First-principles data

Calculations on lead metastannate [R3̄] with r2SCAN meta-GGA yield a volume per atom of 17.4 A^3/atom. In experiments on PbSnO3 (Fd-3m), the volume is 15.39 Å³/atom (diffraction).
Calculations on AsPoTh [P4/nmm] with r2SCAN+rVV10 yield a volume per atom of 28.5 A^3/atom.
With r2SCAN meta-GGA, we obtain for BaFNaTe [P4/nmm] a volume per atom of 27.6 A^3/atom.
With r2SCAN meta-GGA, we obtain for Ge₂Mg₂Sr [I4/mmm] a volume per atom of 23.4 A^3/atom.
Calculations on InPbS₂ [R3̄m] with r2SCAN meta-GGA yield a volume per atom of 24.2 A^3/atom.
Calculations on ordered AgTe₀.₂₅S₁.₇₅ [P1] with r2SCAN meta-GGA yield a volume per atom of 23.7 A^3/atom.
Calculations on Au₂Be₂Sr [I4/mmm] with r2SCAN meta-GGA yield a volume per atom of 18.5 A^3/atom.
With r2SCAN+rVV10, we obtain for NaCuTe [P4/nmm] a volume per atom of 22.1 A^3/atom. Experiment gives it a volume of 22.73 Å³/atom (diffraction).